Computed values

Crystal	Space group	Case	Theory	Remark	Result	experiment
B2Al4N3Sb3	P3m1, #156	-	rVV10	-	average DOS within approximately ±0.4 eV of the Fermi level 0.274 states/eV per atom	-
Fe2Sr3O5Br2	I4/mmm, #139	+1.5% biaxial strain parallel to (001)	LDA	not the ground state	average DOS within approximately ±0.4 eV of the Fermi level 0.349 states/eV per atom; spin polarisation in the vicinity of the Fermi level -23.00 %; maximum local spin moment 2.956 Bohr magnetons	unstrained Fe2Sr3O5Br2 (I4/mmm): ordered moment = 4.07 μB (for Fe, 2 K, neutron powder diffraction)
W2Ta2Ge3Si5	Pm, #6	ε = +3.6% along [001], all other strain components zero	BLYP	-	average DOS within approximately ±0.4 eV of the Fermi level 0.281 states/eV per atom	-
VNbCrN3	P-62c, #190	-	LAK	doubtful	average DOS within approximately ±0.4 eV of the Fermi level 0.248 states/eV per atom; spin polarisation in the vicinity of the Fermi level 35.44 %; maximum local spin moment 1.979 Bohr magnetons	-
Nb3Si3C4Ge2	P3m1	at 20 GPa	LAK	-	average DOS within approximately ±0.4 eV of the Fermi level 0.348 states/eV per atom	-
Ti6HfC7	R-3m, #166	-	PBE	-	average DOS within approximately ±0.4 eV of the Fermi level 0.165 states/eV per atom	-
LaPbAlNbO6	I-4m2	-	optB86b-vdW	doubtful	average DOS within approximately ±0.4 eV of the Fermi level 0.392 states/eV per atom	-
Zr3HfSi4O4	I4mm, #107	-	PBEsol	-	average DOS within approximately ±0.4 eV of the Fermi level 0.134 states/eV per atom	-
Nb3VO8	C2/m	-	WC	-	average DOS within approximately ±0.4 eV of the Fermi level 0.479 states/eV per atom; spin polarisation in the vicinity of the Fermi level 27.82 %; maximum local spin moment 1.816 Bohr magnetons	-
PtCo3RuSi10	Imm2, #44	-	PBEsol	-	average DOS within approximately ±0.4 eV of the Fermi level 0.383 states/eV per atom	-
Ru2HfSrGe2	Pmn2_1, #31	ε = +2% along [010], all other strain components zero	AM05	-	average DOS within approximately ±0.4 eV of the Fermi level 0.611 states/eV per atom	-
Ti3NiCu2S8	R-3m, #166	+1.6% biaxial strain parallel to (0001), zero out-of-plane strain	PBE	-	average DOS within approximately ±0.4 eV of the Fermi level 0.411 states/eV per atom; spin polarisation in the vicinity of the Fermi level 12.70 %; maximum local spin moment 0.871 Bohr magnetons; strain energy 5.070 meV per atom; average in-plane stress (tensile positive) 2.979 GPa	-
Ti3Ta5C4	P3m1	-1.5% uniaxial strain along [0001]	PBE	doubtful: the average over energy may be far from the value at the Fermi level itself, and can even change the other way	average DOS within approximately ±0.4 eV of the Fermi level 0.616 states/eV per atom	-
NbTa3O8	Immm	on the lattice of NbV3O8	PBEsol	-	average DOS within approximately ±0.4 eV of the Fermi level 0.455 states/eV per atom	-
Al5CdCu3Mn3	P4mm, #99	-	PBE	-	average DOS within approximately ±0.4 eV of the Fermi level 0.468 states/eV per atom; spin polarisation in the vicinity of the Fermi level -20.52 %; maximum local spin moment 2.627 Bohr magnetons	-
TiTa5C3N3	Imm2, #44	-	AM05	-	average DOS within approximately ±0.4 eV of the Fermi level 0.441 states/eV per atom	-
LiSrLaNb3O9	P3m1	-	PBEsol	-	average DOS within approximately ±0.4 eV of the Fermi level 0.257 states/eV per atom	-
Co2Ga	Cmmm	-	PBEsol	-	average DOS within approximately ±0.4 eV of the Fermi level 1.298 states/eV per atom; maximum local spin moment 0.712 Bohr magnetons	-
Ge3Bi2Te6	R3m	-	MS2	-	average DOS within approximately ±0.4 eV of the Fermi level 0.234 states/eV per atom	-
Co8Mo3Ti	P-4m2, #115	-	r2SCAN	-	average DOS within approximately ±0.4 eV of the Fermi level 1.067 states/eV per atom; spin polarisation in the vicinity of the Fermi level -20.90 %; maximum local spin moment 1.875 Bohr magnetons	-
Ga2NAs	P3m1, #156	P = 2 GPa	rev-vdW-DF2	-	average DOS within approximately ±0.4 eV of the Fermi level 0.288 states/eV per atom	-
WNbSe4	P-3m1, #164	-	PBE+D3(BJ)	-	average DOS within approximately ±0.4 eV of the Fermi level 0.384 states/eV per atom	-
CdSnSSe	P4/mmm, #123	-	r2SCAN+rVV10	-	average DOS within approximately ±0.4 eV of the Fermi level 0.145 states/eV per atom	-
Fe3Cu3SSe5	P3m1, #156	+3% biaxial strain parallel to (0001)	LDA	-	average DOS within approximately ±0.4 eV of the Fermi level 0.798 states/eV per atom; spin polarisation in the vicinity of the Fermi level -30.10 %; maximum local spin moment 3.029 Bohr magnetons	-